DFT results

## In$_{2}$TiBr$_{6}$ (P4/mnc)
r2SCAN meta-GGA results
average volume per atom: 30.7 Å^3/atom

## alpha-GeTe
r2SCAN meta-GGA results
average volume per atom: 28.0 Å^3/atom
measured: GeTe (Fm-3m): volume = 26.81 Å³/atom (diffraction)

## MgNi$_{3}$B$_{2}$ (P6$_{2}$22)
DFT (PBEsol) results
average volume per atom: 9.8 Å^3/atom

## Li$_{5}$Cu$_{9}$Al$_{2}$Si$_{4}$ (Pmm2)
r2SCAN meta-GGA results
average volume per atom: 12.0 Å^3/atom

## trigonal kalsilite (KAlSiO$_{4}$)
r2SCAN meta-GGA results
average volume per atom: 14.4 Å^3/atom
measured: volume = 14.32 Å³/atom (diffraction)

## NaVWO$_{6}$ (P$\bar{1}$)
r2SCAN meta-GGA results
average volume per atom: 12.9 Å^3/atom

## RhBe4Ga (F-43m)
DFT (PBE) results
average volume per atom: 9.7 Å^3/atom

## CuHS (P21/m)
r2SCAN meta-GGA results
average volume per atom: 16.9 Å^3/atom

## NiAu(CN)$_{3}$ (C2/m)
r2SCAN meta-GGA results
average volume per atom: 15.2 Å^3/atom

## Li$_{2}$MgBr$_{4}$ (Cmmm)
r2SCAN meta-GGA results
average volume per atom: 23.7 Å^3/atom

## Li$_{3}$In$_{2}$AlSn$_{3}$ (P3m1)
r2SCAN meta-GGA results
average volume per atom: 24.1 Å^3/atom

## Fe$_{6}$C (C2/m)
r2SCAN meta-GGA results
average volume per atom: 10.9 Å^3/atom

## Fe$_{2}$Si$_{2}$O$_{5}$(OH)$_{4}$ (P1)
r²SCAN+U+rVV10 results
average volume per atom: 10.1 Å^3/atom

## EuS$_{2}$ (I4/mcm)
r²SCAN+rVV10 results
average volume per atom: 22.0 Å^3/atom

## NaBa$_{2}$Cd$_{2}$Bi$_{4}$ (Cmce)
r2SCAN meta-GGA results
average volume per atom: 33.0 Å^3/atom

## TiMnP (Pnma)
r2SCAN meta-GGA results
average volume per atom: 12.9 Å^3/atom

## NaSrFeIrO$_{6}$ (R3)
PBE0 results
average volume per atom: 11.6 Å^3/atom

## Ba$_{2}$SmBiO$_{6}$ (C2/m)
DFT (PBE) results
average volume per atom: 16.8 Å^3/atom

## Cs$_{5}$H$_{23}$ (P3)
r2SCAN meta-GGA results
average volume per atom: 21.7 Å^3/atom

## NaAlCrF$_{6}$ (Pc)
DFT (PBEsol) results
average volume per atom: 11.8 Å^3/atom

## Li2SnS3 (C2/m)
DFT (PBE) results
average volume per atom: 18.6 Å^3/atom
measured: Li2SnS3 (C2/c): volume = 18.06 Å³/atom (296 K, diffraction)

## CuHCl2F (Pnma)
DFT (PBEsol) results
average volume per atom: 16.4 Å^3/atom

## SmAsTe (Pnma)
r2SCAN meta-GGA results
average volume per atom: 26.6 Å^3/atom
measured: volume = 25.89 Å³/atom (293 K, diffraction)

## Lu$_{3}$C$_{4}$ (P4/mmm), NSP calculation
r2SCAN meta-GGA results
average volume per atom: 13.6 Å^3/atom

## CsBaAuC$_{4}$ (I4mm)
HSE06 hybrid DFT results
average volume per atom: 27.1 Å^3/atom

## BiB3O3S3 (R3)
HSE06+D3 results
average volume per atom: 17.2 Å^3/atom

## ZrMoBe$_{4}$ (F$\bar{4}$3m)
r2SCAN meta-GGA results
average volume per atom: 11.8 Å^3/atom

## Mn$_{2}$Fe$_{3}$Ge$_{2}$ (R3m)
DFT (PBE) results
average volume per atom: 12.5 Å^3/atom

## Ca$_{5}$Mn$_{4}$O$_{10}$ (C2)
r²SCAN+U results
average volume per atom: 12.8 Å^3/atom

## NaLiBe2As2 (P-3m1)
r2SCAN meta-GGA results
average volume per atom: 17.1 Å^3/atom

## Co$_{3}$Ni$_{3}$Pt$_{2}$ (R$\bar{3}$m)
DFT (PBE) results
average volume per atom: 12.3 Å^3/atom

## Na2TiPoO6 (R-3)
r2SCAN meta-GGA results
average volume per atom: 11.8 Å^3/atom